DFT results

According to GFN1-xTB (tight binding), orthorhombic SbB<sub>3</sub>N<sub>4</sub> (#44) has a mean atomic volume of 13.4 Å³ per atom.
Experiment gives LaPb3 (Pm-3m) a volume of 29.52 Å³/atom (diffraction). At the PBE+SOC level, cubic LaPb<sub>3</sub> (#221) shows a mean atomic volume of 30.9 Å³ per atom.
According to MACE-MPA-0 (machine-learned potential), rhombohedral Al<sub>3</sub>B<sub>2</sub>P<sub>2</sub>As<sub>3</sub> (#160) ((11-20) plane strained biaxially by -2%) has a mean atomic volume of 18.3 Å³ per atom.
According to DFT-PBE, cubic ordered Sn<sub>0.5</sub>Ge<sub>0.5</sub>O<sub>2</sub> (#216) has a mean atomic volume of 25.4 Å³ per atom.
At the r2SCAN+rVV10 level, tetragonal CrTaC<sub>2</sub> (#123) shows a mean atomic volume of 10.3 Å³ per atom.
In the lab, LaCd (Pm-3m) shows a volume of 29.89 Å³/atom (diffraction). At the SevenNet-0 (machine-learned potential) level, CsCl-type LaCd (Pm-3m) shows a mean atomic volume of 30.6 Å³ per atom.
Experimentally, HgO (Imm2) has a volume of 16.13 Å³/atom (diffraction). At the PW91 level, cubic HgO (#216) shows a mean atomic volume of 18.6 Å³ per atom.
At the DFT-PBEsol level, tetragonal SrMnSbF (#129) shows a mean atomic volume of 20.7 Å³ per atom.
At the EAM (force field) level, Fe3PtNi4 (P4/mmm) shows a mean atomic volume of 11.3 Å³ per atom.
According to r2SCAN+D3(BJ), monoclinic ZnSnO<sub>2</sub> (#11) has a mean atomic volume of 14.7 Å³ per atom.
At the PET-OMAD-S (machine-learned potential) level, tetragonal LaRu<sub>2</sub>Ge<sub>2</sub> (#139) shows a mean atomic volume of 18.3 Å³ per atom.
According to PET-OMAD-S (machine-learned potential), orthorhombic WMoCSi (#25) ((100) plane strained biaxially by +1%) has a mean atomic volume of 12.8 Å³ per atom.
At the PW91 level, trigonal AgCu<sub>2</sub>Sn (#156) shows a mean atomic volume of 16.5 Å³ per atom.
As measured, unstrained PaIr3 (Pm-3m) has a volume of 16.57 Å³/atom (diffraction). According to PET-MAD-S 1.6 (machine-learned potential), L12 PaIr<sub>3</sub> ((001) plane strained biaxially by -1.2%) has a mean atomic volume of 16.8 Å³ per atom.
When Na3Sb (P63/mmc) is measured, the volume is 29.48 Å³/atom (diffraction). According to WC, hexagonal Na3Sb (P63/mmc) has a mean atomic volume of 29.3 Å³ per atom.
At the DFT-PBE level, Y3V3Tl2C2 (P-4m2) (remark: doubtful) shows a mean atomic volume of 18.9 Å³ per atom.
At the PET-MAD-S 1.6 (machine-learned potential) level, hexagonal ordered Sn<sub>0.5</sub>Ge<sub>0.5</sub> (#194) shows a mean atomic volume of 24.5 Å³ per atom.
At the PET-MAD-S 1.6 (machine-learned potential) level, tetragonal Pb<sub>3</sub>Sn<sub>2</sub>Se<sub>2</sub>Te<sub>3</sub> (#107) (+1.5% uniaxial deformation along [110]) shows a mean atomic volume of 32.5 Å³ per atom.
Measurements on LiCl (Fm-3m) find a volume of 17.00 Å³/atom (diffraction). At the DFT-PBE level, rock-salt LiCl shows a mean atomic volume of 17.2 Å³ per atom.
At the DFT-PBEsol level, monoclinic SnIn (#12) shows a mean atomic volume of 26.1 Å³ per atom.
At the PET-OMAD-S (machine-learned potential) level, orthorhombic ordered W<sub>0.5</sub>Mo<sub>0.5</sub>O<sub>3</sub> (#74) (+1.2% uniaxial deformation along [001]) shows a mean atomic volume of 14.1 Å³ per atom.
At the DFT-PBEsol level, tetragonal Sr2HfNbO6 (P4/mmm, No. 123) shows a mean atomic volume of 13.4 Å³ per atom.
According to DFT-r2SCAN, tetragonal TaWC<sub>2</sub> (#123) has a mean atomic volume of 10.8 Å³ per atom.
At the DFT-PBE level, cubic CrMn<sub>2</sub>Sn (#225) (remark: doubtful) shows a mean atomic volume of 13.7 Å³ per atom.